rVV10 gives monoclinic Na2ZnGe2S6 (No. 9) a lattice parameter along the a axis of 7.230 Å, a lattice parameter b of 12.479 Å, a lattice parameter c of 11.583 Å and a unit-cell angle β of 99.79 °.
Experiment gives HfCoSb (F-43m) a = 6.038 Å. HSE06+D3 gives half-Heusler HfCoSb a lattice parameter along the a axis of 5.926 Å.
Measurements on MnPtGa (P63/mmc) find a = 4.331, c = 5.574 Å (300 K, neutron powder diffraction). vdW-DF3-opt2 predicts that hexagonal MnPtGa (No. 194) has a lattice parameter along the a axis of 4.320 Å and a lattice parameter c of 5.458 Å.
Measurements on Ag3VO4 (C2/c) find a = 10.176, b = 4.978, c = 10.214 Å (single crystal, 100 K, single-crystal X-ray diffraction, on the paper's own axes). r2SCAN+D4 gives alpha-Ag3VO4 a lattice parameter along the a axis of 9.915 Å, a lattice parameter b of 4.972 Å, a lattice parameter c of 10.193 Å and a unit-cell angle β of 115.33 °.